Calculated properties

| Formula | Symmetry | Theory | Computed E_gap [eV] | experiment |
|---|---|---|---|---|
| CsCaCl3 | P6_3/mmc, hexagonal | r2SCAN+rVV10 | 5.99 | - |
| ordered Zr0.5Ti0.5Se2 | P2/m, monoclinic | DFT-HSE06 | 0.40 | - |
| SrCoO2 | Cmcm, orthorhombic | r2SCAN+U | 2.74 | - |
| LaTeI | Pnma | DFT-HSE06 | 2.18 | - |
| Cs2PbF6 | P6_3mc, hexagonal | DFT-HSE06 | 5.80 | - |
| CsNaTe | P4/nmm | DFT-HSE06 | 2.81 | - |
| RbKHgTe2 | I-4m2, tetragonal | HSEsol | 0.38 | - |
| SrAl2O4 | I-4 | DFT-HSE06 | 6.09 | SrAl2O4 (P21): band gap = 6.5 eV |
| Rb2SnBr5Cl | Cm, monoclinic | DFT-HSE06 | 2.32 | - |
| NaBa2VO4(O2) | I4/mcm | GW (G0W0@HSE06) | 4.91 | - |
| NaCu2InI6 | C2/m | DFT-HSE06 | 0.64 | - |
| K4CdBi2 | R-3m, rhombohedral | DFT-HSE06 | 0.90 | - |
| Rb2BaTa2O7 | I4/mmm, tetragonal | DFT-HSE06 | 3.59 | - |
| ZnC2O4 | C2/m, monoclinic | DFT-r2SCAN | 2.51 | - |
| BaLa2I8 | C2/m | DFT-HSE06 | 3.33 | - |
| rutile VO2 | P42/mnm | r2SCAN+U | 0.46 | VO2 (monoclinic M1, P21/c): band gap = 0.7 eV (approximate, insulating phase below 68 C) |